Benchmark for Rb2CuVS4 (Fddd)

### Volume
| source | value | notes |
|---|---|---|
| r2SCANh | 26.87 Å³/atom | calculated |
| r2SCAN0 | 26.86 Å³/atom | calculated |
| r2SCAN+rVV10 | 25.89 Å³/atom | calculated |
| DFT (PBEsol) | 25.76 Å³/atom | calculated |
| DFT (PBE) | 27.97 Å³/atom | calculated |
| rVV10 | 26.26 Å³/atom | calculated |
| revTPSS | 27.17 Å³/atom | calculated |
| vdW-DF-cx | 25.79 Å³/atom | calculated |
| HSE06+D3 | 24.77 Å³/atom | calculated |
| DFT (LDA) | 24.04 Å³/atom | calculated |
| hybrid DFT (HSE06) | 27.56 Å³/atom | calculated |
| vdW-DF2 | 28.47 Å³/atom | calculated |
| PBE0 | 27.51 Å³/atom | calculated |
| DFT (r2SCAN) | 26.89 Å³/atom | calculated |
| expt. | 26.55 Å³/atom | 293 K, diffraction |